Crystal & Symmetry & System & experiment & Functional & V/N [A^3/atom] \\
\hline
chalcopyrite copper indium telluride & - & uniaxial strain ∥ [100]: -2% & unstrained CuInTe2 (I-42d): volume 29.33 Å³/atom (diffraction) & DFT (r2SCAN) & 30 \\
BeZnSeTe & R3m & +1.5% uniaxial strain along [1-100] & - & DFT-PBEsol & 22 \\
TaPt3Zn2 & P4/mmm & - & - & DFT-PBEsol & 15 \\
Rb2NaRhF6 & Fm-3m & - & volume 15.31 Å³/atom (diffraction) & optB88-vdW & 15 \\